{"compound": "SeO3", "space_group": "Cmcm", "system": "at 2 GPa", "method": "HSE06+D3", "unit cell dimension a [Å]": 5.576, "unit-cell edge length b [Å]": 9.629, "c-axis lattice parameter [Å]": 5.172, "density ρ [g/cm^3]": 3.037, "nearest-neighbor distance averaged over all atoms [Å]": 1.587, "smallest first-neighbour distance of selenium [Å]": 1.578, "measured": "SeO3 (P-421c) at ambient pressure: density 3.44 g/cm³"}
{"compound": "Ca2La2Pd2CuAg", "space_group": "Cm, monoclinic", "system": "at 0.5 GPa", "method": "r2SCAN", "unit cell dimension a [Å]": 8.055, "unit-cell edge length b [Å]": 8.888, "c-axis lattice parameter [Å]": 5.957, "density ρ [g/cm^3]": 6.142, "nearest-neighbor distance averaged over all atoms [Å]": 2.903, "smallest first-neighbour distance of calcium [Å]": 3.055}
{"compound": "C7H6N4S", "space_group": "P-1", "system": "at 1 GPa", "method": "r2SCAN+D3(BJ)", "unit cell dimension a [Å]": 3.693, "unit-cell edge length b [Å]": 8.454, "c-axis lattice parameter [Å]": 11.54, "density ρ [g/cm^3]": 1.657, "nearest-neighbor distance averaged over all atoms [Å]": 1.227, "smallest first-neighbour distance of carbon [Å]": 1.087}
{"compound": "ordered NiZr0.625Ti0.375", "space_group": "I4/mmm, tetragonal", "method": "r2SCAN", "unit cell dimension a [Å]": 6.309, "c-axis lattice parameter [Å]": 12.21, "density ρ [g/cm^3]": 7.305, "nearest-neighbor distance averaged over all atoms [Å]": 2.638, "smallest first-neighbour distance of zirconium [Å]": 2.597, "distance from Zr to its farthest first-shell neighbor [Å]": 3.154}
{"compound": "La8As4Sb3P", "space_group": "I4/mmm, tetragonal", "system": "+4.5% uniaxial strain along [001]", "method": "r2SCAN", "unit cell dimension a [Å]": 8.890, "c-axis lattice parameter [Å]": 13.22, "density ρ [g/cm^3]": 5.745, "nearest-neighbor distance averaged over all atoms [Å]": 3.120, "smallest first-neighbour distance of phosphorus [Å]": 3.048, "distance from P to its farthest first-shell neighbor [Å]": 3.246}
{"compound": "Ta2WN3", "space_group": "P3, trigonal", "system": "-1.5% biaxial strain in the (0001) plane", "method": "r2SCAN", "unit cell dimension a [Å]": 5.110, "c-axis lattice parameter [Å]": 5.854, "density ρ [g/cm^3]": 14.74, "nearest-neighbor distance averaged over all atoms [Å]": 2.047, "smallest first-neighbour distance of nitrogen [Å]": 1.982, "distance from N to its farthest first-shell neighbor [Å]": 2.166}
{"compound": "WPt5", "space_group": "P4/mmm", "system": "at 16 GPa", "method": "r2SCAN", "unit cell dimension a [Å]": 2.716, "c-axis lattice parameter [Å]": 11.88, "density ρ [g/cm^3]": 21.96, "nearest-neighbor distance averaged over all atoms [Å]": 2.713, "smallest first-neighbour distance of platinum [Å]": 2.710, "distance from Pt to its farthest first-shell neighbor [Å]": 2.811}
{"compound": "HfTi2Cu4Si4", "space_group": "Imm2, orthorhombic", "system": "+0.5% biaxial strain in the (010) plane", "method": "r2SCAN", "unit cell dimension a [Å]": 3.851, "unit-cell edge length b [Å]": 6.254, "c-axis lattice parameter [Å]": 12.76, "density ρ [g/cm^3]": 6.924, "nearest-neighbor distance averaged over all atoms [Å]": 2.423, "smallest first-neighbour distance of copper [Å]": 2.274}
{"compound": "NbW3S7Se", "space_group": "P3m1, trigonal", "system": "at 2 GPa", "method": "rev-vdW-DF2", "unit cell dimension a [Å]": 3.201, "c-axis lattice parameter [Å]": 24.20, "density ρ [g/cm^3]": 7.330, "nearest-neighbor distance averaged over all atoms [Å]": 2.434, "smallest first-neighbour distance of niobium [Å]": 2.433, "distance from Nb to its farthest first-shell neighbor [Å]": 2.571}
{"compound": "YNiAl4Ge2", "space_group": "R-3m", "method": "r2SCAN", "unit cell dimension a [Å]": 4.070, "c-axis lattice parameter [Å]": 30.85, "density ρ [g/cm^3]": 4.511, "nearest-neighbor distance averaged over all atoms [Å]": 2.510, "measured": "a = 4.083, c = 30.845 Å (polycrystal, Guinier powder X-ray diffraction)"}
{"compound": "IrPt2PdSi4", "space_group": "Pm, monoclinic", "system": "-0.8% uniaxial strain along [001]", "method": "PBEsol", "unit cell dimension a [Å]": 5.495, "unit-cell edge length b [Å]": 3.575, "c-axis lattice parameter [Å]": 5.925, "density ρ [g/cm^3]": 11.43, "nearest-neighbor distance averaged over all atoms [Å]": 2.408, "smallest first-neighbour distance of iridium [Å]": 2.399}
{"compound": "TiCo6Si5", "space_group": "Cmmm, orthorhombic", "system": "at 6 GPa", "method": "PBEsol", "unit cell dimension a [Å]": 3.971, "unit-cell edge length b [Å]": 12.00, "c-axis lattice parameter [Å]": 5.271, "density ρ [g/cm^3]": 7.167, "nearest-neighbor distance averaged over all atoms [Å]": 2.345, "smallest first-neighbour distance of titanium [Å]": 2.416}
{"compound": "TaRhCu4", "space_group": "F-43m, cubic", "method": "r2SCAN", "unit cell dimension a [Å]": 6.707, "density ρ [g/cm^3]": 11.85, "nearest-neighbor distance averaged over all atoms [Å]": 2.503}
{"compound": "CoPtNi6Si8", "space_group": "Pm, monoclinic", "system": "-3% biaxial strain in the (001) plane", "method": "r2SCAN", "unit cell dimension a [Å]": 5.504, "unit-cell edge length b [Å]": 3.266, "c-axis lattice parameter [Å]": 10.62, "density ρ [g/cm^3]": 7.230, "nearest-neighbor distance averaged over all atoms [Å]": 2.263, "smallest first-neighbour distance of nickel [Å]": 2.246}
{"compound": "Cd2LaRh", "space_group": "Cmcm, orthorhombic", "system": "+1% uniaxial strain along [010]", "method": "r2SCAN", "unit cell dimension a [Å]": 4.267, "unit-cell edge length b [Å]": 9.927, "c-axis lattice parameter [Å]": 8.631, "density ρ [g/cm^3]": 8.477, "nearest-neighbor distance averaged over all atoms [Å]": 2.716, "smallest first-neighbour distance of rhodium [Å]": 2.588}
{"compound": "Mg2GdNi9", "space_group": "R-3m, rhombohedral", "method": "PBEsol", "unit cell dimension a [Å]": 4.789, "c-axis lattice parameter [Å]": 23.35, "density ρ [g/cm^3]": 7.886, "nearest-neighbor distance averaged over all atoms [Å]": 2.475}